formula  space group  case  functional  calculated smallest valence-to-conduction band gap at the same k-point [eV]  measured
cubic BAs  F-43m  -1.6% biaxial strain in the (111) plane  PBE0  4.582  unstrained BAs (zinc blende, F-43m): smallest direct gap = 4.12 eV (300 K, spectroscopic ellipsometry)
LiBaF3  Pm-3m  external pressure of 2 GPa  GW (G0W0 from PBE)  9.935  LiBaF3 (Pm-3m) at ambient pressure: optical gap = 10.08 eV (single crystal, VUV absorption edge)
ordered Sc0.5In0.5N  P4/mmm  -  GW (G0W0 from PBE)  1.513  -
antifluorite Na2Se  -  under biaxial strain of +3% in the (001) plane  DFT-PBE  1.853  -
LiZnP  F-43m  -1% uniaxial strain along [001]  r2SCAN+D3(BJ)  2.338  -
GaAl2P2As  P3m1  -  PBE0  3.108  -
MgGeN2  P3m1  -  GW (G0W0 from PBE)  1.218  MgGeN2 (Pna21): band gap = 4.28 eV (film, optical transmittance)
ZnGeN2  R-3m  -1.2% biaxial strain in the (0001) plane  HSE06@PBE  2.337  unstrained ZnGeN2 (Pna21): band gap = 3.2 eV